DFT results

When γ-tellurium(IV) oxide [P2_12_12_1, No. 19] is calculated with GLLB-SC, the calculated band-gap energy is 4.78 eV. Experiment gives TeO2 (P41212) a band gap of 3.58 eV (powder, 295 K, diffuse reflectance).
We ran PBEsol on PdNiGe2 [Pmn2_1, No. 31] (-3.6% biaxial strain in the (001) plane, other dimensions held) and found that its mean density of states in a window of roughly ±0.2 eV centred on EF is 0.297 states/eV per atom, its E(ε) − E(0) is 45.32 meV atom⁻¹ and its average in-plane stress (tensile positive) is -14.96 GPa.
We ran PBEsol on AgCuAl2 [Pmm2, No. 25] (remark: doubtful) and found that its orientationally averaged unscreened plasma frequency is 6.131 eV.
When Y4O4SeTe [C2/m, No. 12] (on the lattice of Sb4O4SeTe) is calculated with PBE+D3(BJ), the average nearest-neighbor distance ⟨dNN⟩ is 2.409 angstrom and the mean radius of the first coordination shell around the yttrium site is 2.206 angstrom.